Simulation summary

* TaPd5Al in P4/mmm, Nb_Ta, 1 of 4 replaced: PBEsol+DMFT largest screened d-shell local moment in the paramagnetic phase 0.390 μB, maximum instantaneous local moment of a d shell 1.769 μB
* Ni4InSn6 in I-42m, (001) surface, 14.1 Å film: r2SCAN meta-GGA workfunction 4.57 eV
* GeS, In_Ge in a sheet, 1 of 16 replaced: HSE06 hybrid DFT (remark: doubtful) ionisation energy 6.41 eV
* Al in I4/mmm, Sb_Al, 1 of 36 replaced: r²SCAN+SOC density of states within about 0.4 eV of the Fermi energy 0.364 states/eV per atom
* Cd3Zn2Te5 in Cm, (010) surface, 4.5 Å film: r2SCAN meta-GGA theoretical direct band gap 2.526 eV; vs measured: Zn0.40Cd0.60Te (alloy, F-43m): band gap 1.84 eV (film, 4.5 K, exciton photoluminescence plus binding energy)
* ZrSnS4 in Cm, sheet, 2 layers: r²SCAN+D3(BJ) ionisation energy 6.92 eV
* (1 1 0)-oriented Co8Si surface in I4/mmm, film thickness 5.2 Å: r2SCAN meta-GGA theoretical band-gap energy 0.00 eV
* Ca2PtPd3Si4 in P-4m2: r2SCAN meta-GGA length of lattice vector a 4.150 Å, c-axis lattice parameter 10.10 Å
* Au7AgSn2Sb2 in C2/m, V_Au⁰ (12-fold site), 24-atom supercell, referenced to the pure elements: DFT-LDA (remark: doubtful: it includes the strain energy of another functional's geometry) formation enthalpy 1.02 eV
* (0 0 1)-oriented Pd3AgZn surface in C2/m, film thickness 21.1 Å: r2SCAN meta-GGA E_surf 1.44 J/m^2
* BaGaAlTe4, slab model of the (100) surface, ~8 Å thick, indexed on the ordered crystal's axes, outermost Te replaced by S: HSE06 hybrid DFT theoretical band-gap energy 3.03 eV
* Ni4Ag3In3 in P-3m1: r2SCAN meta-GGA density of states within about 0.4 eV of the Fermi energy 0.552 states/eV per atom
* Hf5Bi4 in I4/m, Bi_i⁰, 27-atom supercell, Bi-rich conditions: rMS-RPBEl (remark: doubtful: it includes the strain energy of another functional's geometry) formation enthalpy 2.14 eV
* SrLaNiO4 in Cmcm, Y_La, 1 of 4 replaced: PBEsol+DMFT largest screened d-shell local moment in the paramagnetic phase 1.274 μB, maximum instantaneous local moment of a d shell 1.580 μB
* NaTlO2 in I41/amd: r²SCAN+D3(BJ) E_form -1.25 eV per atom
* Ni5Ga3 in Cmmm, Pb_Ga (next to 4 Ga and 8 Ni), 1 of 12 replaced: r2SCAN meta-GGA length of lattice vector a 6.754 Å, unit-cell edge length b 7.530 Å, c-axis lattice parameter 3.726 Å, mean dopant–neighbour distance over the 12 closest atoms 2.685 Å, relative change in volume per atom 3.034 %